First-principles data

| compound | symmetry | case | experiment | method | remark | volume [Å³ per atom] |
|---|---|---|---|---|---|---|
| hexagonal Y2O3 | #164 | +1% (0001) biaxial strain | unstrained Y2O3 (Ia-3): volume 14.89 Å³/atom (diffraction) | revPBE | - | 14.1 |
| beta-tin Ge | - | - | Ge (Fd-3m): volume 22.64 Å³/atom (298 K, diffraction) | LDA | - | 18.2 |
| Au2AgSn3 | #164 | - | - | GGA-PBEsol | - | 22.5 |
| CdZnS2 | #156 | - | - | MACE-MPA-0 (machine-learned potential) | - | 23.1 |
| GeBiSbS4 | #119 | - | - | PET-MAD-S 1.6 (machine-learned potential) | - | 24.1 |
| SnSSe | #24 | - | - | GGA-PBE | - | 32.7 |
| SnSi2O6 | #5 | - | - | GGA-PBEsol | - | 14.1 |
| La2Zr2O7 pyrochlore | - | -0.8% uniaxial deformation along [001] | unstrained La2Zr2O7 (Fd-3m): volume 14.35 Å³/atom (diffraction) | GGA-PBEsol | - | 14.0 |
| Hf3Ta2Se8Te2 | P3m1 | at 2 GPa | - | r²SCAN+D3(BJ) | - | 23.5 |
| cubic K2PtI6 | - | - | K2PtI6 (P4/mnc): volume 37.90 Å³/atom (diffraction) | r²SCAN | - | 39.8 |
| SnCdTe2 | #166 | external pressure of 3 GPa | - | GGA-PBEsol | - | 27.5 |
| InCu7O4 | #12 | +2.4% (001) biaxial strain | - | MACE-MPA-0 (machine-learned potential) | - | 14.6 |
| BaYAgCuO5 | #99 | -1% (001) biaxial strain | - | PET-OMat-S (machine-learned potential) | - | 13.9 |
| PbCl2 | #225 | - | PbCl2 (Pnma): volume 25.91 Å³/atom (diffraction) | GGA-PBEsol | doubtful | 27.6 |
| LaGa6 | #221 | - | - | GGA-PBEsol | - | 28.1 |
| Ti4Ta3VC8 | #12 | +1.2% uniaxial deformation along [001] | - | GGA-PBE | - | 10.6 |
| Ba2TiPbO6 | #123 | - | - | r²SCAN | - | 14.3 |
| PbO | #31 | - | PbO (P4/nmm): volume 19.65 Å³/atom (30 K, diffraction) | LDA | doubtful | 17.6 |
| TaNbP2 | #123 | - | - | GGA-PBEsol | - | 15.8 |
| Bi2O3 | #43 | - | Bi2O3 (P-421c): volume 16.91 Å³/atom (diffraction) | MACE-MPA-0 (machine-learned potential) | - | 17.7 |
| NaCl-type NaH | - | -2.25% (001) biaxial strain | unstrained NaH (Fm-3m): volume 14.53 Å³/atom (diffraction) | GGA-PBE | - | 13.2 |
| Pb2ZrTiO6 | Pmm2 | - | - | AM05+U | - | 13.7 |
| RuCo2PtSi8 | #47 | - | - | GGA-PBEsol | - | 13.8 |
| InGa2N3 | #146 | +1.2% (0001) biaxial strain | - | GGA-PBE | - | 13.4 |
| Sc4GaN5 | #166 | - | - | SevenNet-l3i5+D3(BJ) (machine-learned potential) | - | 10.9 |
| MgLa2GeO6 | P4/mmm | - | - | SevenNet-l3i5 (machine-learned potential) | - | 11.9 |
| PtCrO2 | #12 | +3.6% uniaxial deformation along [001] | - | MACE-MPA-0 (machine-learned potential) | doubtful: it relaxed to a cell whose proportions differ from the given one's by over 8% | 12.0 |
| Cu6SnGe | Pmm2 | -0.8% uniaxial strain along [010] | - | PET-MAD-S 1.6 (machine-learned potential) | - | 13.2 |
| TaNbS5 | Amm2 | - | - | SevenNet-l3i5 (machine-learned potential) | doubtful: it relaxed to a cell whose proportions differ from the given one's by over 8% | 25.3 |
| AgCu2Al3 | #10 | - | - | GGA-PBEsol | - | 14.2 |
| HfNb2TiSi4 | #47 | external pressure of 10 GPa | - | MACE-MPA-0 (machine-learned potential) | - | 15.0 |
| Ge3Si2C | #156 | - | - | MACE-MPA-0 (machine-learned potential) | - | 18.4 |